DFT results

Task: estimate the DFT (LDA) result for hafnium(IV) telluride (P-3m1, #164) (at p = 2 GPa).
Answer: density of states within about 0.2 eV of the Fermi energy 0.313 states/eV per atom and Fermi-surface average of vF 6.014 10⁵ m/s

Q: What does DFT-PBE give for B20 cobalt monosilicide?
A: The cell volume per atom is 10.8 Å³ per atom.

Q: What does PBE+D3(BJ) give for SnSSe (P2/m) (+3% uniaxial strain along [001]) (remark: doubtful)?
A: The mean high-frequency relative permittivity is 10.71 and the n_avg (long-wavelength limit, mean over directions) is 3.273.

Q: What does r2SCAN+rVV10 give for SnMgSTe (R3m, #160) (biaxially strained by -1% in the (0001) plane)?
A: The cell volume per atom is 25.3 Å³ per atom.

Q: What does DFT (LDA) give for Mn2CuAl (Pmmm, #47) (sheared by +1.5% between the [010] and [100] axes)?
A: The net spin moment is 1.10 Bohr magnetons per atom.

Task: estimate the DFT-PBEsol result for NaBaCeSbO6 (F-43m, #216) (uniaxial strain ∥ [111]: -1%) (remark: doubtful).
Answer: direction-averaged hole mass mh (harmonic mean) 1.889 m_0

Measurements on WS2 (single-layer 2H, P63/mmc) find a hole mass of 0.45 m_e (monolayer, doped, 85 K, ARPES).
Q: What does GFN1-xTB (tight binding) give for WS2 (P63/mmc) (-2.4% uniaxial strain along [11-20])?
A: The direction-averaged hole mass mh (harmonic mean) is 0.679 m_0, the ΔE vs. the undeformed cell is 6.498 meV per atom and the uniaxial stress (+ tensile, − compressive) is -5.234 GPa.

Q: What does DFT-PBEsol give for NiMn (P-6m2, #187) (remark: not the ground state; doubtful)?
A: The density of states within about 0.2 eV of the Fermi energy is 1.497 states/eV per atom and the Fermi-surface average of vF is 2.683 10⁵ m/s.

Task: estimate the DFT-PBE result for MgHfHg6 (P-6m2, #187) (uniaxial strain ∥ [0001]: -1.5%).
Answer: cell volume per atom 22.3 Å³ per atom

When unstrained Sb (R-3m) is measured, the volume is 29.99 Å³/atom (78 K, diffraction).
Q: What does PET-OMat-S (machine-learned potential) give for gray antimony (Sb) (biaxially strained by -1.2% in the (0001) plane)?
A: The cell volume per atom is 31.7 Å³ per atom.

Q: What does GW (G0W0 from PBE) give for CsSbP2O8 (P-3)?
A: The calculated lowest direct band-gap energy E_dir is 6.114 eV.

Task: estimate the vdW-DF-cx result for ordered Li0.8Na0.2F (I4/mmm, #139).
Answer: conduction-band effective mass 0.79 m_0